Computed values

1. Hf3Rh2Pd5Ag10 (space group P4/mmm): r2SCAN formation energy per atom -0.4 eV/atom
2. CsAlSeS (space group Cc): r2SCAN calculated density 3.40 g/cm3, energy above the lowest-energy combination of other phases 2 meV atom⁻¹, atomization energy per atom 3.91 eV/atom
3. RuN3F2 (space group P-1): r²SCAN+rVV10 net magnetic moment μ 0.0 μB per atom
4. GdLuO3 (space group R3c): r2SCAN atomic volume 14 Å^3/atom
5. Li5Sc2Ti6C3 (space group R-3m): r2SCAN (remark: the magnetic order is undecided) net magnetic moment μ 0.1 μB per atom
6. PbSb2Te4 (space group R-3m): HSE06+D3 theoretical E_g^dir 0.41 eV, calculated density 7.34 g/cm3, energy above the lowest-energy combination of other phases 9 meV atom⁻¹
7. BaPt2P (space group I4_1/amd): r²SCAN+rVV10 atomic volume 26 Å^3/atom
8. Cu2Ta4O11 (space group P2_1/m): r²SCAN+U calculated density 8.13 g/cm3
9. K6MgCl8 (space group P63/mmc): a fit to the RPA's screening (on r²SCAN's bands) inverse screening length 1.25 Å⁻¹
10. NaInO2 (space group R-3m): r2SCAN ⟨ħω_LO⟩ 65 meV, electronic dielectric constant used for the polaron calculation 3.58, total (electronic + ionic) dielectric constant used for polaron modeling 9.7
11. CoNiGe4 (101) (space group P4/mmm), spin polarization neglected: r2SCAN work function Φ 4.7 eV
12. MgCdSb4 (space group F222), temperature: 600, bands: hse06, carriers: electrons, doping: 19: AMSET without the carriers' screening of phonons (r²SCAN's bands fitted to HSE06's, with spin-orbit coupling) POP share of the total electron scattering rate at 600 K (pure crystal) 82 %, polar optical phonon scattering rate of electrons in the pure crystal at 600 K 36.6 per ps, σ (AMSET, n_e = 10¹⁹ cm⁻³, T = 600 K) 239 S/cm, AMSET thermopower at n = 10¹⁹ cm⁻³ and T = 600 K -224 μV K⁻¹
13. ScMgIr2 (space group Fm-3m): r2SCAN net magnetic moment μ 0.0 μB per atom
14. Mo4BS8Br3 (space group P-6): r²SCAN+D3 shear elastic modulus 19 GPa, E 48 GPa
15. CdInGaSnN4 (space group Pc): r²SCAN+rVV10 calculated density 6.83 g/cm3, energy above the lowest-energy combination of other phases 54 meV atom⁻¹, atomization energy per atom 3.86 eV/atom
16. ZnCoMn5N7 (space group Cm): r2SCAN formation energy per atom -0.4 eV/atom
17. 2H-WSe2, temperature: 300: HSE06+D3 lattice contribution to the thermal conductivity at 300 K, maximum over all directions (Boltzmann transport, HSE06) 63.20 W/(m·K), isotopically pure mean κ_L at 300 K (HSE06, BTE) 48.49 W/(m·K), 4ph share of the total scattering rate of heat-carrying phonons at 300 K (HSE06 phonon BTE) 2.0 %, Λ_50 at 300 K (phonon BTE, HSE06) 158.0 nm, HSE06 lattice thermal conductivity in the a direction at 300 K from the phonon BTE 63.20 W/(m·K), κ_lat along the b axis at 300 K from the phonon Boltzmann equation in HSE06 63.20 W/(m·K); vs observed: thermal conductivity = 40 W/(m K) (in the basal plane, 295 K, time-domain thermoreflectance)
18. La3AgIn2S8 (space group I-42d), temperature: 300: r2SCAN c-axis lattice thermal conductivity at 300 K from the Boltzmann transport equation with r2SCAN 0.60 W/(m·K)
19. Pd2AgCd (110) (space group I4/mmm): r2SCAN work function Φ 4.3 eV
20. Zr2S3Cl (space group R-3m): r2SCAN spin polarization of the current (negative for minority spin) 0.00 %, smallest principal plasma frequency 1.95 eV, max. eigenvalue of the ω_p tensor 2.75 eV, ρ × λ 26.7 10⁻¹⁶ Ω m², ρ_0λ along the optimal transport axis 22.7 10⁻¹⁶ Ω m², ρ_0λ along the worst transport axis 41.3 10⁻¹⁶ Ω m²
21. NaC6 (space group R-3m), spin-orbit: if heavy: r2SCAN r2SCAN logarithmically averaged phonon energy ħω_log, with the spin-orbit coupling correction if any 74.1 meV, London magnetic penetration depth of the defect-free crystal (r2SCAN plus any SOC correction) 47 nm, r2SCAN superconducting coherence length in the clean limit, including any spin-orbit correction 28 nm, r2SCAN Fermi-surface spread of the superconducting gap Δ_k, including any spin-orbit correction 81 %, λ_ep⟨(ħω)²⟩ in r²SCAN, including any correction for spin–orbit coupling 8264 meV²
22. Ga2AlN3 (space group Imm2): HSE06 theoretical E_g 3.8 eV; vs observed: Ga2AlN3 (alloy, P63mc): band gap = 4.09 eV (film, photoluminescence peak)
23. SrCu2Ga8 (space group I4/mmm): r2SCAN spin polarization of the current (negative for minority spin) 0.00 %, smallest principal plasma frequency 4.18 eV, max. eigenvalue of the ω_p tensor 6.32 eV, ρ × λ 14.0 10⁻¹⁶ Ω m², ρ_0λ along the optimal transport axis 11.9 10⁻¹⁶ Ω m², ρ_0λ along the worst transport axis 21.8 10⁻¹⁶ Ω m²
24. W2TeS3 (space group Pm): r²SCAN+rVV10 calculated density 8.14 g/cm3, energy above the lowest-energy combination of other phases 37 meV atom⁻¹, atomization energy per atom 5.43 eV/atom